First-principles data

Q: What does DFT (PBE) give for NbW2Mo [Pm, no. 6]?
A: The vt (polycrystal) is 2.863 km s⁻¹ and the Debye temperature ΘD from the average sound velocity is 374.6 K.

Task: estimate the DFT (PBE) result for YB5C [P4mm, no. 99].
Answer: atomic volume 10 A^3/atom

Q: What does WC give for cuprite cuprous oxide (uniaxial strain ε = +2% along [111])?
A: The computed direct band gap is 0.532 eV.
When unstrained Cu2O (Pn-3m) is measured, the band gap is 2.0 eV (bulk).

Task: estimate the rev-vdW-DF2 result for lithium indium oxide [P4/mmm, no. 123].
Answer: frequency of the lowest Γ-point optical mode (negative values denote imaginary frequencies) -401.0 cm⁻¹

Task: estimate the PET-OMat-S (machine-learned potential) result for Ga7P3Sb4 [Imm2] (remark: without LO-TO splitting).
Answer: highest-frequency Γ mode without LO–TO splitting 321 cm⁻¹

Task: estimate the DFT (PBEsol) result for YGaAl2N4 [P3m1].
Answer: computed direct band gap 2.356 eV

Q: What does MACE-MPA-0 (machine-learned potential) give for CaP6 [Pm-3m, no. 221]?
A: The atomic volume is 25 A^3/atom.

Q: What does HSE06@PBE give for Mg5ZnO6 [P2/m, no. 10]?
A: The computed direct band gap is 5.434 eV.

Q: What does DFT-LDA give for rubidium azide [P4/mmm, no. 123]?
A: The mean clamped-ion dielectric constant is 2.562, the orientationally averaged refractive index in the long-wavelength limit is 1.601, the refractive index difference ne − no is 0.414 and the frequency of the lowest Γ-point optical mode (negative values denote imaginary frequencies) is 126.8 cm⁻¹.

Task: estimate the DFT (PBE) result for CdSc2Te4 [I-4, no. 82] (uniaxial strain ε = -4.5% along [001]).
Answer: reciprocal of the direction-averaged inverse hole effective mass 1.792 m_0, strain energy per atom 2.591 meV atom⁻¹ and uniaxial normal stress (compression negative) -0.425 GPa

Q: What does CHGNet 0.3.0+D3(BJ) (machine-learned potential) give for a sheet of NbReS4 (+2.4% biaxial strain in its plane)?
A: The strain energy per atom is 10.22 meV atom⁻¹ and the mean normal membrane stress (tension positive) is 2.155 N/m.

Task: estimate the DFT (PBEsol) result for cubic zinc sulfide.
Answer: atomic volume 19 A^3/atom
In experiments on it, the volume is 19.84 Å³/atom (diffraction).

Task: estimate the GLLB-SC result for RbAgO [I4/mmm].
Answer: computed energy band gap 3.6 eV

Q: What does revPBE give for trigonal barium disilicide (at a pressure of 4 GPa)?
A: The N(E) within ~0.2 eV of EF is 0.395 states/eV per atom and the ⟨vF⟩ is 5.835 10⁵ m/s.

Q: What does DFT-LDA give for Ti8CN3 [C222, no. 21] ((001)-plane biaxial strain: +1.2%)?
A: The atomic volume is 12 A^3/atom.

Task: estimate the DFT (PBEsol) result for KAg4In6 [P-6m2, no. 187].
Answer: N(E) within ~0.4 eV of EF 0.320 states/eV per atom

Q: What does PET-OMat-S (machine-learned potential) give for rhombohedral antimony [R-3m, no. 166]?
A: The atomic volume is 32 A^3/atom.
In experiments on it, the volume is 29.99 Å³/atom (78 K, diffraction).

Task: estimate the MACE-MPA-0 (machine-learned potential) result for hafnium titanate [P-4m2, no. 115].
Answer: atomic volume 11 A^3/atom

Task: estimate the DFT (PBEsol) result for SiC [P63mc] (-1% biaxial strain in the (0001) plane).
Answer: a-axis length 3.050 Å, c-axis length 40.40 Å, crystallographic density Dx 3.274 g/cm^3, average nearest-neighbour interatomic distance 1.872 Å, shortest center-to-vertex distance in the Si coordination polyhedron 1.871 Å and longest Si bond length in the first coordination shell 1.892 Å
Experimentally, unstrained SiC (α, P63mc) has a density of 3.2 g/cm³ (ceramic, sintered).

Q: What does HSEsol give for HfZrS2Se2 [P-3m1, no. 164] ((0001) plane strained biaxially by +2%, remaining dimensions unchanged)?
A: The computed direct band gap is 1.796 eV.

Task: estimate the DFT (PBEsol) result for Hg5SSe4 [R3m, no. 160] (uniaxial strain ε = +1% along [0001]).
Answer: a-axis length 4.295 Å, c-axis length 53.34 Å, crystallographic density Dx 7.898 g/cm^3, average nearest-neighbour interatomic distance 2.629 Å, shortest center-to-vertex distance in the Se coordination polyhedron 2.655 Å and longest Se bond length in the first coordination shell 2.674 Å

Task: estimate the MACE-MPA-0 (machine-learned potential) result for KLiTa2O6 [Pmm2, no. 25].
Answer: bulk modulus K 139 GPa

Task: estimate the PBE+D3 result for Li2H [P-3m1, no. 164].
Answer: formation energy -0.3 eV atom⁻¹

Q: What does DFT (PBE) give for NiFe [R-3m, no. 166]?
A: The atomic volume is 11 A^3/atom.
When NiFe (P4/mmm) is measured, the volume is 11.49 Å³/atom (diffraction).